Computed values

With hybrid DFT (HSE06), we obtain for the (11$\bar{2}$0) surface of aluminum(III) oxide (Al$_2$O$_3$) in R3m (9.0 Å film) a theoretical VBM–CBM gap of 5.07 eV. When bulk Al2O3 (phase not stated) is measured, the band gap is 8.7 eV. Calculations on Br substituting for Se (site 1 of 2) in Cd5SSe4 in Imm2 (25% Br) with DFT (r2SCAN) yield an a of 4.380 angstrom, a lattice parameter b of 21.89 angstrom, a lattice parameter c of 6.208 angstrom, an average distance from the impurity site to the 4 nearest atoms of 2.897 angstrom and an atomic volume change ΔΩ/Ω$_0$ of 5.846 %. With PET-OMat-S (machine-learned potential), we obtain for an In atom occupying a Si lattice site (site 6 of 6) in ordered Si$_{0.5}$Ge$_{0.5}$ in P1 (1 in 24) a substitution energy of 0.94 eV. With PET-OMat-S (machine-learned potential), we obtain for the (110) surface of RhCo$_4$ in I4/m (11.9 Å film) a specific surface energy of 2.54 J/m². With PBE+D3(BJ), we obtain for Se substituting for Sb in GaAlAsSb in Pmm2 (12.5% Se) a theoretical energy gap between occupied and unoccupied states of 0.000 eV. Calculations on the (010) surface of ordered W$_{0.2}$Mo$_{0.8}$ in Fmmm (6.6 Å film) with DFT (LDA) yield a workfunction of 5.03 eV. Calculations on Ba$_4$SO$_3$ in Pm$\bar{3}$m with MACE-MPA-0 (machine-learned potential) (remark: doubtful: the cell and its end members may not have kept one structure) yield a BaO–BaS mixing energy (Fm$\bar{3}$m endmembers as reference) of 156.2 meV/atom. With PBE+D3(BJ), we obtain for the (100) surface of Ga$_3$As$_2$Sb in I$\bar{4}$m2 (8.2 Å film) a CBM depth below vacuum of 3.97 eV. Calculations on the (110) surface of MoGeSi in I4mm (4.6 Å film) with revPBE yield a workfunction of 4.24 eV. With DFT-PBEsol, we obtain for the (010) surface of FeB-type TiSi in Pnma (3.6 Å film) an electronic density of states near the Fermi level (within about 0.2 eV) of 0.865 states/eV per atom. Calculations on a 2D sheet of hafnium pentatelluride (HfTe$_5$) in Cmcm (1 layer) with PBE+D3(BJ) (remark: doubtful: the k-mesh, or the interpolation on it, may be too coarse) yield an energy of cleavage of 0.36 J/m². With PBE+D3(BJ), we obtain for a P atom occupying a S lattice site (site 5 of 8) in NbWMo$_2$S$_8$ in P1 (1 in 24) (remark: doubtful) an electronic density of states near the Fermi level (within about 0.4 eV) of 0.290 states/eV per atom. With AM05, we obtain for the (100) surface of Fe$_3$Ni$_2$ in C2/m (17.0 Å film) (remark: doubtful: it includes the strain energy of another functional's geometry) a specific surface energy of 2.88 J/m². Calculations on the (010) surface of AlTaN$_2$O in Cc (6.1 Å film) with vdW-DF-cx yield an IP of 4.89 eV. Calculations on the (110) surface of tetragonal BaO2 in I4/mmm (10.7 Å film) with DFT-PBEsol yield a theoretical minimum direct band gap of 2.303 eV. Calculations on the (001) surface of ReSTe in F$\bar{4}$3m (5.0 Å film) with SevenNet-0 (machine-learned potential) yield a specific surface energy of 0.26 J/m². Calculations on the (10$\bar{1}$0) surface of MgCdZnTe$_3$ in P6$_3$mc (11.6 Å film) with DFT-PBEsol yield a theoretical VBM–CBM gap of 1.55 eV. With DFT (r2SCAN), we obtain for the (10-10) surface of MgPdO2 in R-3m (4.4 Å film) (remark: doubtful: it includes the strain energy of another functional's geometry) a specific surface energy of 0.99 J/m². Calculations on a Mn atom occupying a Sc lattice site (site 1 of 3) in Sc$_5$AlN$_6$ in C2/m (1 in 15) with vdW-DF (remark: doubtful: the moment doesn't fit the electron count, so bands are partly filled on this k-mesh) yield a theoretical energy gap between occupied and unoccupied states of 0.000 eV. With DFT-PBEsol, we obtain for CaMgSi in Pnma a volume per atom of 22.3 A^3/atom. As measured, CaMgSi (Pnma) has a volume of 22.93 Å³/atom (296 K, diffraction). Calculations on SnPtS$_2$Se$_2$ in P2/m with DFT (LDA) yield an electron effective mass m* of 0.52 m_0. Calculations on PbGe$_5$ in C2/m with PBE+D3 yield an electronic density of states near the Fermi level (within about 0.4 eV) of 0.183 states/eV per atom, a Hill-averaged shear modulus G$_H$ of 29.30 GPa and a modulus of elasticity (Hill average) of 72.40 GPa. With DFT-PBEsol, we obtain for the (11-20) surface of Hg in P6/mmm (8.4 Å film) (remark: doubtful: it includes the strain energy of another functional's geometry) a specific surface energy of 0.41 J/m². Calculations on Rb2Tl2BrCl5 in I4mm with DFT-PBEsol yield a formation energy per atom of -1.28 eV atom⁻¹. Calculations on the (100) surface of IrCoNiSi6 in I4mm (7.7 Å film) with DFT-PBE yield a specific surface energy of 1.34 J/m². Calculations on a neutral P-on-Ga antisite in zinc-blende GaP in F-43m (32-atom cell, P-rich) with DFT-PBE (remark: doubtful: the cell isn't fully relaxed) yield a ΔE$_f$ of 1.80 eV. Calculations on the (100) surface of ordered Ge$_{0.5}$Si$_{0.5}$O$_2$ in Cmmm (9.2 Å film) with HSE06@PBE yield a CBM depth below vacuum of 4.97 eV. With DFT-PBE, we obtain for neutral antisite Si on the Ni sublattice (site 1 of 3) in Ni$_3$IrSi$_4$ in Pm (32-atom cell) an electronic density of states near the Fermi level (within about 0.4 eV) of 0.307 states/eV per atom. With DFT (r2SCAN), we obtain for a Ge atom occupying a Si lattice site (site 1 of 4) in silicon(IV) oxide (SiO$_2$) in P1 (1 in 8) a theoretical max. energy gap near E$_F$ of 5.961 eV and a theoretical energy gap between occupied and unoccupied states of 5.961 eV. When undoped SiO2 (α-quartz, P3121) is measured, the band gap is 8.9 eV. With DFT-PBE, we obtain for the (11$\bar{2}$0) surface of VNbCN in P3m1 (7.2 Å film) a theoretical VBM–CBM gap of 0.00 eV. Calculations on the (110) surface of CsCl-type cobalt monosilicide in Pm$\bar{3}$m (7.8 Å film) with DFT-PBEsol yield a magnetic moment of 0.09 μB/atom. Calculations on the (110) surface of ordered Hf$_{0.5}$Ti$_{0.5}$N in P4/mmm (8.8 Å film) with DFT (LDA) yield a workfunction of 2.71 eV.